Calculated properties

* trigonal MgAg2Te2(0001) surface [P-3m1]: r²SCAN+rVV10 γ_surf 0.5 J/m²
* CaPb5 [Cmmm]: DFT (r2SCAN) mass density 9.80 g/cm³, energy above the lowest-energy combination of other phases 29 meV per atom, cohesive energy 2.94 eV/atom, DOS at the Fermi level 0.38 per eV per atom
* orthorhombic Zn8BeAs6 [Cmm2]: DFT (r2SCAN) calculated E_gap 0.3 eV
* rhombohedral CuLa5GeS4 [R3m]: DFT (r2SCAN) avg. imaginary dielectric constant from band-to-band transitions (800–2500 nm) 21.0, mean absorption cross section per unit volume of a small sphere in water at wavelengths from 700 to 1350 nm 15.9 μm² per μm³, mean absorption cross section per unit volume of a small sphere in water at wavelengths from 400 to 700 nm 26.9 μm² per μm³
* PtSiS [Pca21], temperature: 300, mass of: Si, mass: 72.6: Boltzmann equation in the hybrid HSE06, with Si's mass set to 72.6 wave-like tunneling fraction of κL at 300 K from the HSE06 Boltzmann transport equation with one element's atomic mass altered 0.15 %, 4ph share of the total scattering rate of heat-carrying phonons at 300 K (HSE06 phonon BTE, mass substitution on one element) 2.8 %, 50% heat accumulation mean free path Λ50 at 300 K from the Boltzmann transport equation (HSE06, mass substitution on one element) 197.5 nm, κ_lat(300 K) along the a axis from the BTE with HSE06 force constants and mass substitution on one element 32.43 W/(m·K), lattice thermal conductivity along the b axis at 300 K from the Boltzmann transport equation in HSE06 with the atomic mass of one element changed 23.68 W/(m·K), lattice thermal conductivity along the c axis at 300 K (BTE, HSE06) with the atomic mass of one element altered 36.47 W/(m·K)
* monoclinic HfCuTlTe3 [P2_1/m]: r²SCAN+rVV10 compression modulus 35 GPa
* rhombohedral AlNi4Si3(3-1-21) surface [R3], spin-restricted: DFT (r2SCAN) γ_surf 1.4 J/m²
* tetragonal V3Mg4NaO12 [I-42d]: DFT (r2SCAN) modulus of elasticity in shear 58 GPa, Young's modulus of elasticity 149 GPa
* rhombohedral Ca2NaC6S2 [R3m]: DFT-PBEsol cell volume per atom 15 Å³/atom
* hexagonal Ta5CN4 [P-6m2]: r²SCAN, from the Fermi surface mean plasma frequency 3.34 eV
* cubic TlPd2Fe6LaSb24 [Fd-3]: DFT-PBEsol total magnetic moment per atom 0.0 μB per atom
* monoclinic ScBr2Cl(100) surface [C2/m]: r²SCAN+D4 γ_surf 0.1 J/m²
* orthorhombic Ag2La2Ca2Se3S3(123) surface [Pmn2_1]: DFT (r2SCAN) γ_surf 0.7 J/m²
* monoclinic Mn9Nd7O28 [Pm]: DFT (r2SCAN) (remark: 4f moments left out) total magnetic moment per atom 0.0 μB per atom
* 4H-silicon carbide, temperature: 300: DFT (r2SCAN) κL along the highest-κ direction at 300 K (r2SCAN, BTE) 426.13 W/(m·K), average lattice thermal conductivity κL at 300 K without isotope scattering (Boltzmann transport equation, r2SCAN) 446.82 W/(m·K), relative weight of four-phonon processes in the scattering of heat-conducting phonons at 300 K (r2SCAN Boltzmann transport) 1.1 %, Λ50 at 300 K (phonon BTE, r2SCAN) 682.2 nm, BTE-calculated LTC along the a axis at 300 K using r2SCAN 426.13 W/(m·K), phonon thermal conductivity along b at 300 K from r²SCAN Boltzmann transport calculations 426.13 W/(m·K); vs lab value: thermal conductivity = 4.8 W/(cm K) (4H, single crystal, 5e+15 carriers per cm³, in the basal plane, 298 K, n-type, steady-state temperature difference)
* HfGeTe [P4/nmm]: r²SCAN+rVV10 E_form -0.8 eV/atom
* triclinic GeSb4SiO13B2 [P1]: hybrid DFT (HSE06) cell volume per atom 22 Å³/atom
* Rb2BrCl5 [Pmc21]: r²SCAN+rVV10 cell volume per atom 30 Å³/atom
* Zr2Nb4In [P4/nmm]: DFT (r2SCAN) spread of SC gap Δ(k) over the FS, r2SCAN 55 %, clean-limit coherence length 21 nm, defect-free London length λL with the r2SCAN functional 59 nm, twice the first moment of the Eliashberg function α²F(ω) in r2SCAN 281 meV², logarithmic average phonon frequency ω_log in r2SCAN 11.3 meV
* orthorhombic scandium sesquisulfide(011) surface [Immm]: DFT (r2SCAN) γ_surf 0.4 J/m²
* trigonal lead(IV) sulfide [P-3m1]: vdW-DF-cx cell volume per atom 22 Å³/atom
* Na2BiSbSe4 [P21/c]: DFT (r2SCAN) energy above the lowest-energy combination of other phases 16 meV per atom
* monoclinic Sn3RhTc2Pa3 [C2/m]: DFT (r2SCAN) E_form -0.5 eV/atom
* LaAsS [Pnma]: r²SCANh cell volume per atom 24 Å³/atom
* NdTiTaO6 [Pna21]: DFT (r2SCAN) (remark: 4f levels left out) calculated E_gap 3.6 eV
* Sb2O(SO4)2 [P41212]: DFT (r2SCAN) cell volume per atom 15 Å³/atom; vs lab value: volume = 14.23 Å³/atom (diffraction)
* hexagonal WTiC2 [P6_3/mmc]: DFT (r2SCAN) cell volume per atom 10 Å³/atom
* KNiF5 [P212121]: hybrid DFT (HSE06) calculated minimum direct band gap 3.38 eV
* tetragonal CuMgGe [P4/nmm]: DFT-PBEsol compression modulus 81 GPa
* RbK3Hg4Sb4Te10Se2 [Pm]: G0W0 with spin-orbit coupling calculated E_gap 1.6 eV
* cubic Mn3LiTe4 [Pm-3m]: DFT (r2SCAN) modulus of elasticity in shear 29 GPa, Young's modulus of elasticity 74 GPa
* cubic AlSc3B [Pm-3m], spin-orbit: if heavy: isotropic Eliashberg theory in r²SCAN Tc (isotropic Migdal–Eliashberg) 7.8 K